Simulation summary

PtAgCu3 (11-20) [R3m], 4.1 Å film by DFT (PBE) → surface energy 1.45 J/m2
PtAuSn8 [C222] by SevenNet-0 (machine-learned potential) → bulk modulus 54 GPa
PbSiC2 (11-20) [P3m1], 5.1 Å film by DFT (PBE) → calculated smallest direct gap 0.487 eV
NaMoO2 (11-20) [R-3m], 4.2 Å film by DFT (PBEsol) → calculated band gap 0.00 eV
ordered In0.6Ga0.4As [Cm] by DFT (PBE) (remark: without LO-TO splitting) → highest zone-center phonon frequency 239 cm-1; vs experiment: In0.6Ga0.4As (alloy, F-43m): highest zone-centre phonon 255 cm⁻¹ (far-infrared reflectivity)
SnGeH, ultrathin sheet, with Br for the outermost H by DFT (PBEsol) → work function 5.67 eV
hexagonal diamond Si [P63/mmc], neutral Li interstitial, 48-atom cell by vdW-DF-cx → calculated widest gap near the Fermi level 0.368 eV, calculated gap between filled and empty levels 0.000 eV; vs experiment: undoped Si (4H, P63/mmc): optical gap 1.2 eV (single crystal)
Sr2Ni2SiGe [Pmm2], Ga substituting for Ge, 1 in 4 by DFT (r2SCAN) → density of states within about 0.4 eV of the Fermi level 0.768 states/eV per atom
Si3GeSn2 [Imm2] by PET-MAD-S 1.6 (machine-learned potential) → lowest optical phonon at the zone centre (negative if imaginary) 65.00 cm⁻¹
LaAlO3 [I4/mcm], neutral La-on-Al antisite (LaAl), 40-atom cell, from the pure elements by DFT (PBE) → formation energy 5.07 eV
HfNbS4 [P-3m1] by revTPSS → density of states within about 0.4 eV of the Fermi level 0.344 states/eV per atom
AgTe3 [Im-3m] by DFT (r2SCAN) (remark: doubtful) → density of states within about 0.4 eV of the Fermi level 0.421 states/eV per atom
bcc Fe [Im-3m] by DFT-LDA (remark: doubtful: the cell isn't fully relaxed) → elastic constant C44 187.8 GPa, largest spin moment on one atom 2.037 μB, Poisson's ratio (Hill average) 0.297, longitudinal speed of sound in a polycrystal 7.265 km/s, transverse speed of sound in a polycrystal 3.905 km/s, elastic Debye temperature 593.3 K; vs experiment: C44 112 GPa (bcc, extrapolated to 0 K), ordered moment 2.2 μB (for Fe, neutron scattering), Poisson's ratio 0.293 (293 K), longitudinal speed of sound 5940 m/s (298 K), transverse speed of sound 3.25 km/s (298 K, isotropic average from elastic moduli), Debye temperature 453 K (calorimetric, fit to whole heat capacity curve)
ZnSe (110), 6.0 Å film by HSE06@PBE → ionization energy 6.36 eV; vs experiment: ionisation energy 6.82 eV ((110) face)
Ge4Si [C2/m], (001) surface, 11.0 Å film, hydrogen-capped by DFT (PBE) → distance between the film's outermost nuclei other than H 10.24 Å, shortest distance between two atoms other than H 2.408 Å
Mg2SnGeO6 [R3] by DFT (PBEsol) → lattice constant a 5.132 Å, lattice constant c 13.64 Å, density 5.378 g/cm³, mean distance to the nearest neighbour 1.955 Å, mean distance from Mg to its 6 nearest neighbours 2.089 Å
HgZnSSe (11-20) [P3m1], 8.1 Å film by MACE-MPA-0 (machine-learned potential) → surface energy 0.19 J/m2
Li2GaAlO4 [C2/m] by MACE-MPA-0 (machine-learned potential) → bulk modulus 145 GPa
LuNiP (110) [F-43m], 10.2 Å film by DFT (PBEsol) → surface energy 1.70 J/m2
Sb2Se3 [Pnma], ultrathin sheet, 1 layer by SevenNet-l3i5+D3(BJ) (machine-learned potential) → cleavage energy 0.54 J/m2
BiPO4 (001) [Cmcm], 7.2 Å film by DFT (r2SCAN) → mean distance to the nearest neighbour 1.664 Å, distance between the film's outermost nuclei 5.843 Å, shortest distance between two atoms 1.526 Å
ordered Sn0.5Ge0.5Se [Pmc2_1], ultrathin sheet, 3 layers by HSE06@PBE → calculated smallest direct gap 1.150 eV
ordered Mg0.5Zn0.5O [Pmc2_1], Ga incorporated on the Zn sublattice (GaZn), 25% Ga by r2SCAN+rVV10 → calculated widest gap near the Fermi level 2.243 eV, calculated gap between filled and empty levels 0.000 eV; vs experiment: Mg0.5Zn0.5O (alloy): band gap 4.5 eV (film)
BN [Fmm2], ultrathin sheet, 5 layers by HSE06@PBE → electron affinity 1.02 eV; vs experiment: BN (cubic, F-43m): electron affinity -0.3 eV